{"compound": "Zn5Pd5Zr2", "space_group": "Cm", "system": "-1.6% (001) biaxial strain", "method": "DFT (PBE)", "theoretical band gap [eV]": 0.00}
{"compound": "Co3Sn2", "space_group": "R-3m", "method": "DFT (r2SCAN)", "magnetization M [μB per atom]": 0.81}
{"compound": "In4GeO8", "space_group": "C2/m", "method": "SevenNet-l3i5+D3(BJ) (machine-learned potential)", "remark": "without LO-TO splitting", "highest phonon wavenumber at q = 0 (without LO–TO splitting) [cm^-1]": 691}
{"compound": "AgPO2", "space_group": "P4mm", "method": "DFT (r2SCAN)", "D(E) averaged from about 0.2 eV below to about 0.2 eV above EF [states/eV per atom]": 0.061}
{"compound": "MnCs3F6", "space_group": "P-1", "method": "PBE+U", "theoretical Eg sampled on the k-grid (possibly larger than the full-zone gap, set to 0 when less than 0.1 eV) [eV]": 1.69}
{"compound": "Ga2InN3", "space_group": "I-4m2", "system": "uniaxially strained by -1% along [001]", "method": "GFN1-xTB (tight binding)", "remark": "without LO-TO splitting", "highest phonon wavenumber at q = 0 (without LO–TO splitting) [cm^-1]": 472}
{"compound": "B2 CoFe", "method": "PET-OMat-S (machine-learned potential)", "polycrystalline longitudinal sound velocity [km/s]": 5.843, "S-wave velocity of the polycrystalline material [km/s]": 3.078, "ΘD (elastic) [K]": 454.3}
{"compound": "ordered NiSi0.75Ge0.25", "space_group": "Pm", "method": "PET-OMat-S (machine-learned potential)", "Hill-averaged shear modulus GH [GPa]": 57.35, "VRH-averaged elastic modulus E [GPa]": 153.2, "νH": 0.336, "polycrystalline longitudinal sound velocity [km/s]": 5.975, "S-wave velocity of the polycrystalline material [km/s]": 2.969, "ΘD (elastic) [K]": 427.5}
{"compound": "In4CuAu", "space_group": "I422", "method": "MACE-MPA-0 (machine-learned potential)", "average volume per atom [Å³/atom]": 21.7}
{"compound": "TiGe3O8", "space_group": "C2/m", "method": "DFT (r2SCAN)", "unit-cell parameter a [Å]": 8.917, "b-axis length [Å]": 5.815, "unit-cell parameter c [Å]": 4.459, "D_calc [g/cm3]": 5.655, "average nearest-neighbor distance [Å]": 1.892, "lattice parameter β (conventional cell) [°]": 90.24}
{"compound": "AlB3N4", "space_group": "Pmm2", "system": "at p = 1 GPa", "method": "HSE06@PBE", "theoretical band gap [eV]": 3.78}
{"compound": "alpha-Ge3N4", "system": "at p = 4 GPa", "method": "r²SCAN+D3(BJ)", "average volume per atom [Å³/atom]": 12.1}
{"compound": "Cd2Zr", "space_group": "I4/mmm", "method": "PET-OMAD-S (machine-learned potential)", "average volume per atom [Å³/atom]": 20.3}
{"compound": "TaLaO4", "space_group": "P2/c", "system": "uniaxially strained by +1% along [001]", "method": "PBE0", "theoretical band gap [eV]": 6.28}
{"compound": "Ta", "space_group": "Im-3m", "expt.": "shear modulus = 69.2 GPa (bcc, polycrystal, 298 K), Young's modulus = 185 GPa (bcc), C11 = 267 GPa (single crystal, 300 K), C12 = 157.4 GPa (single crystal, 300 K)", "method": "DFT (PBE)", "D(E) averaged from about 0.2 eV below to about 0.2 eV above EF [states/eV per atom]": 1.349, "average vF [10⁵ m/s]": 5.883, "Hill-averaged shear modulus GH [GPa]": 65.68, "VRH-averaged elastic modulus E [GPa]": 177.1, "c11 [GPa]": 263.8, "c12 [GPa]": 160.1}
{"compound": "NiPdGeSi", "space_group": "Pm", "system": "+1.5% (001) biaxial strain", "method": "DFT (PBE)", "average volume per atom [Å³/atom]": 14.6}
{"compound": "tetragonal ZrOS", "space_group": "P4/nmm", "system": "uniaxially strained by -1% along [110]", "method": "DFT (r2SCAN)", "remark": "without LO-TO splitting", "highest phonon wavenumber at q = 0 (without LO–TO splitting) [cm^-1]": 586}
{"compound": "Ir6WNb", "space_group": "P-6m2", "system": "uniaxially strained by +1% along [0001]", "method": "DFT (PBEsol)", "unit-cell parameter a [Å]": 5.489, "unit-cell parameter c [Å]": 4.446, "D_calc [g/cm3]": 20.47, "average nearest-neighbor distance [Å]": 2.717, "shortest Ir–neighbor distance in the first coordination shell [Å]": 2.698, "maximum first-shell Ir–neighbour separation r_max [Å]": 2.791}
{"compound": "SnVS4", "space_group": "P-3m1", "method": "PBE+D3(BJ)", "magnetization M [μB per atom]": 0.17}
{"compound": "fluorite-type SiO2", "space_group": "Fm-3m", "expt.": "SiO2 (phase not stated): formation enthalpy = -910.9 kJ/mol, or -3.147 eV/atom (298.15 K, solid)", "method": "DFT-LDA", "enthalpy of formation [eV atom⁻¹]": -2.11}
{"compound": "ordered Sc0.5Al0.5N", "space_group": "R3m", "system": "+1.5% (10-10) biaxial strain", "method": "DFT (PBEsol)", "out-of-plane strain ε⊥ for the (10-10) orientation [%]": -1.250}
{"compound": "Nb5V2C3N4", "space_group": "Imm2", "system": "+2.4% biaxial strain in the (001) plane, other dimensions held", "method": "DFT (PBEsol)", "average nearest-neighbor distance [Å]": 2.156, "shortest C–neighbor distance in the first coordination shell [Å]": 2.148, "maximum first-shell C–neighbour separation r_max [Å]": 2.223}
{"compound": "TiSi3O8", "space_group": "C2", "method": "DFT-LDA", "average volume per atom [Å³/atom]": 16.5}
{"compound": "NbTaO5", "space_group": "Pmn21", "method": "DFT-LDA", "electron band mass [m0]": 0.52}
{"compound": "NiRb3O3", "space_group": "P21/c", "method": "PBE+U", "largest local spin magnetic moment μ_spin [μB]": 1.990}
{"compound": "Pb2AlNbO6", "space_group": "P4/mmm", "system": "-1% biaxial strain in the (001) plane", "method": "DFT (PBEsol)", "strain energy [meV per atom]": 2.911, "average in-plane normal stress (+ tensile, − compressive) [GPa]": -3.902}
{"compound": "ZrGeO4", "space_group": "I-4m2", "expt.": "ZrGeO4 (I41/a): volume = 10.41 Å³/atom (diffraction)", "method": "RPBE", "average volume per atom [Å³/atom]": 13.0}
{"compound": "HfO2", "space_group": "C2/m", "method": "DFT (PBEsol)", "remark": "doubtful", "reciprocal of the direction-averaged inverse hole effective mass [m0]": 4.932}
{"compound": "2H-WSe2", "space_group": "P63/mmc", "system": "+2.4% (0001) biaxial strain", "expt.": "unstrained WSe2 (hexagonal, P63/mmc): a = 3.29, c = 12.95 Å, density = 9.2 g/cm³ (298 K)", "method": "PBE+D3(BJ)", "unit-cell parameter a [Å]": 3.359, "unit-cell parameter c [Å]": 12.68, "D_calc [g/cm3]": 9.162, "average nearest-neighbor distance [Å]": 2.551, "shortest W–neighbor distance in the first coordination shell [Å]": 2.551, "maximum first-shell W–neighbour separation r_max [Å]": 2.551}
{"compound": "SnWO5", "space_group": "Amm2", "method": "SevenNet-0 (machine-learned potential)", "average volume per atom [Å³/atom]": 14.6}
{"compound": "InPO4", "space_group": "P3121", "method": "r²SCAN+rVV10", "electron band mass [m0]": 0.48}
{"compound": "ZrPbO3", "space_group": "Amm2", "system": "+2.4% (001) biaxial strain", "method": "HSEsol", "theoretical band gap [eV]": 3.59}